Simulation summary

Ga2BAs3 (Imm2), -3% biaxial strain in the (010) plane; PBE; lattice parameter along the a axis 3.706 Å; b-axis length 11.71 Å; unit-cell parameter c 5.347 Å; density 5.369 g/cm^3; average nearest-neighbour interatomic distance 2.207 Å; d_min(As–first shell) 2.085 Å
baddeleyite titanium(IV) oxide, at p = 10 GPa; PBE; lattice parameter along the a axis 4.751 Å; b-axis length 4.869 Å; unit-cell parameter c 4.965 Å; density 4.684 g/cm^3; average nearest-neighbour interatomic distance 1.915 Å; shortest interatomic distance involving Ti 1.874 Å; vs expt.: TiO2 (akaogiite, P21/c) at ambient pressure: density 4.72 g/cm³
Hf2ZrTiO8 (P-4m2, No. 115), +0.8% isotropic strain within the (001) plane; LDA; lattice parameter along the a axis 3.936 Å; unit-cell parameter c 10.13 Å; density 6.601 g/cm^3; average nearest-neighbour interatomic distance 2.003 Å; d_min(Zr–first shell) 2.042 Å; out-of-plane strain normal to (001) -1.020 %
K4ZnAs2 (R-3m); PBEsol; lattice parameter along the a axis 5.689 Å; unit-cell parameter c 26.72 Å; density 2.472 g/cm^3; average nearest-neighbour interatomic distance 2.896 Å; vs expt.: a = 5.753, c = 26.866 Å (293 K, diffraction structure refinement)